At the HSE06 hybrid DFT level, Be2BPN4 (Pc) shows a calculated minimum direct energy gap of 6.79 eV.

At the DFT (PBE) level, LuLiRb2F6 (Fm-3m) shows a calculated energy gap of 6.36 eV.

At the r2SCAN+U level, FeCdF4 (I41) shows a largest atom-resolved magnetic moment of 3.44 Bohr magnetons, a μ_0M_s of 0.00 T and an E(lowest non-FM order) − E(FM) of -3 meV per magnetic atom.

At the r2SCAN+rVV10 level, CsNbMo2S3 (P21/m) shows a net magnetic moment μ of 0.00 μ_B/atom.

According to DFT (PBE), CrNdGe3 (P63/mmc) has a volume of 18.9 A^3/atom. In experiments on CrNdGe3 (P63/mmc), the volume is 18.50 Å³/atom (295 K, diffraction).

At the DFT (PBE) level, Y6Ir2Al (Immm) shows a formation enthalpy of -0.58 eV atom⁻¹.

According to r2SCAN+rVV10, VNiO3 (R-3) has a volume of 9.6 A^3/atom.

At the HSE06 hybrid DFT level, VAuCu2S4 (P-42m) shows a calculated minimum direct energy gap of 2.00 eV.

According to r2SCAN+U, Co2O3 (R-3) has a net magnetic moment μ of 0.80 μ_B/atom.

At the DFT (PBE) level, CrGd3S6 (C2/m) shows a net magnetic moment μ of 0.40 μ_B/atom.

At the r2SCAN meta-GGA level, CoLi4Cl6F (F-43m) shows a volume of 20.3 A^3/atom.

At the r2SCAN+rVV10 level, LaOI (R-3m) shows a D_calc of 5.77 g/cm³, a signed distance to the hull of all other phases (positive above) of 138 meV/atom and an E_coh of 5.81 eV atom⁻¹.

According to r2SCAN+U+rVV10, K3Mo2Cl9 (potassium nonachlorodimolybdate(III)) (R3) has a net magnetic moment μ of 0.00 μ_B/atom.

At the r2SCAN meta-GGA level, PaYRa2O6 (I4/m) shows a calculated energy gap of 3.87 eV.

At the r2SCAN+U level, MnMgRb2F6 (P4/mmm) shows a K0 of 73 GPa.

At the HSE06 hybrid DFT level, CoF3 (cobalt(III) fluoride) (I4/mcm) shows a formation enthalpy of -2.25 eV atom⁻¹. When CoF3 (R-3c) is measured, the formation enthalpy is -187 kcal/mol, or -2.03 eV/atom (single crystal, 298 K).

At the r2SCAN meta-GGA level, CdMgK2Br6 (C2/m) shows a calculated minimum direct energy gap of 3.45 eV.

At the DFT (PBE) level, AlCaGeH (P3m1) shows a D_calc of 3.26 g/cm³, a signed distance to the hull of all other phases (positive above) of 1 meV/atom and an E_coh of 3.29 eV atom⁻¹.

At the r2SCAN meta-GGA level, Cs2PbCuF6 (I4/mmm) shows a formation enthalpy of -2.53 eV atom⁻¹.

According to r2SCAN+rVV10, AgNaS (Fddd) has a net magnetic moment μ of 0.00 μ_B/atom.

According to r2SCAN meta-GGA, CaNiO2 (R-3m) has a largest atom-resolved magnetic moment of 1.64 Bohr magnetons, a μ_0M_s of 0.00 T and an E(lowest non-FM order) − E(FM) of -2 meV per magnetic atom.

At the HSEsol level, AgYSe2 (P-3m1) shows a calculated energy gap of 1.73 eV.

According to r2SCAN meta-GGA, Co2MnV (Fm-3m) has a largest atom-resolved magnetic moment of 3.36 Bohr magnetons, a μ_0M_s of 1.45 T, a magnitude of the spin polarisation of the Fermi-level density of states of 74 % and an E(lowest non-FM order) − E(FM) of 109.5 meV per magnetic atom.

At the r2SCAN meta-GGA level, PaScSr2O6 (I4/m) shows a D_calc of 6.22 g/cm³, a signed distance to the hull of all other phases (positive above) of -59 meV/atom and an E_coh of 6.73 eV atom⁻¹.

According to GW (G₀W₀@r2SCAN), CdIn2S4 (cadmium indium sulfide) (Fd-3m) has a calculated energy gap of 2.50 eV. In experiments on it, the band gap is 2.21 eV (300 K, indirect, reflectivity).

At the r2SCAN meta-GGA level, MnReBa2H6 (Fm-3m) shows a net magnetic moment μ of 0.00 μ_B/atom.

According to r2SCAN+rVV10, Cs2TeO4 (Pnma) has a formation enthalpy of -1.58 eV atom⁻¹.

At the a test of r2SCAN+U's magnetic order (no splitting calculated) level, Ni3CdCs4F12 (R-3m) shows a HSE06-calculated average altermagnetic (AM) splitting of opposite-spin bands of 0.000 eV.

At the DFT (PBE) level, Ir3Hf5 (P63/mcm) shows a D_calc of 15.98 g/cm³, a signed distance to the hull of all other phases (positive above) of 14 meV/atom, an E_coh of 7.53 eV atom⁻¹ and a DOS at the Fermi level of 1.00 per eV per atom.

At the r2SCAN+U+rVV10 level, FeBr2·2H2O (Cm) shows a net magnetic moment μ of 0.00 μ_B/atom.

At the r2SCAN+U level, V5CrO6 (R-3m) shows a net magnetic moment μ of 0.00 μ_B/atom.

At the r2SCAN+rVV10 level, orthorhombic copper germanate shows a D_calc of 5.23 g/cm³, a signed distance to the hull of all other phases (positive above) of 64 meV/atom and an E_coh of 4.72 eV atom⁻¹. Measurements on it find a density of 5.1 g/cm³ (300 K).